DFT results

When a (001) slab of monoclinic Ni3Si4 [C2/m, #12] (13.5 Å film) is calculated with PET-OMat-S (machine-learned potential), the γ_surf is 1.48 J m⁻².
We ran r²SCAN on a (110) slab of tetragonal Fe2Al [I4_1/amd, #141] (6.3 Å film) and found that its magnetic moment is 1.73 μB per atom.
When a (001) slab of tetragonal Pd2Te [I4/mmm, #139] (8.2 Å film) is calculated with r2SCAN+rVV10, the average DOS within approximately ±0.2 eV of the Fermi level is 0.573 states/eV per atom.
We ran WC on a (010) slab of orthorhombic Sr3Mg2Au3Sn [Amm2, #38] (13.5 Å film) (remark: doubtful: it includes the strain energy of another functional's geometry) and found that its γ_surf is 1.05 J m⁻².
When orthorhombic InGa2P2Sb [Imm2, #44] is calculated with GGA-PBEsol (remark: doubtful: the gap is so narrow that the bands may be crossed or inverted), the theoretical direct band gap is 0.083 eV.
We ran TM on the (110) surface of TaV2Ru [F-43m] (6.5 Å film) and found that its average DOS within approximately ±0.2 eV of the Fermi level is 1.226 states/eV per atom.
We ran r²SCAN on a (110) slab of tetragonal CaRhN [P4/mmm, #123] (5.0 Å film) and found that its average DOS within approximately ±0.2 eV of the Fermi level is 0.333 states/eV per atom.
We ran GGA-PBEsol on orthorhombic CrMnFeNi5 [Immm, #71] (remark: doubtful) and found that its ΔHf is -0.05 eV per atom.
When a (110) slab of monoclinic Ta2SnO6 [C2/m, #12] (10.6 Å film) is calculated with r2SCAN+rVV10, the CBM depth below vacuum is 4.29 eV.
When Sn replacing As in monoclinic AsP3 [Cm, #8] (1 in 12) is calculated with rVV10, the average DOS within approximately ±0.4 eV of the Fermi level is 0.158 states/eV per atom.
When trigonal SrRuCoO6 [P312, #149] is calculated with HSE (remark: doubtful), the theoretical width of the largest electronic gap close to EF is 0.901 eV and the theoretical electronic gap between occupied and empty levels is 0.901 eV.
When tetragonal CoPt [P4/nmm, #129] is calculated with HSE (remark: doubtful: it includes the strain energy of another functional's geometry), the ΔHf is -0.15 eV per atom. When CoPt (P4/mmm) is measured, the formation enthalpy is -25 kJ/mol, or -0.13 eV/atom (thermochemical compilation).
We ran HSE12 on a (10-10) slab of hexagonal BaMgCu2 [P6_3/mmc, #194] (7.8 Å film) and found that its vacuum work function is 2.84 eV.
When monoclinic Ti4CoIr3Ge4 [Pm, #6] is calculated with r²SCAN, the crystallographic density Dx is 10.43 g/cm^3, the average distance from each atom to its closest neighbor is 2.492 Å, the length of lattice vector a is 6.273 Å, the lattice parameter b is 3.894 Å, the cell parameter along the c axis is 7.287 Å and the β angle of the conventional unit cell is 90.17 °.
When the (110) surface of Pt2Pd [I4/mmm] (5.9 Å film) is calculated with MS-B86bl, the vacuum work function is 5.34 eV.
We ran optPBE-vdW on Ge replacing Fe in cubic Sr2FeNbO6 (strontium iron niobate) [Fm-3m, #225] (1 in 4) and found that its average DOS within approximately ±0.4 eV of the Fermi level is 0.190 states/eV per atom, its degree of spin polarisation around EF is -68.64 %, its total spin moment ms of the cell is 13.99 μB and its largest on-site spin moment is 3.863 μB.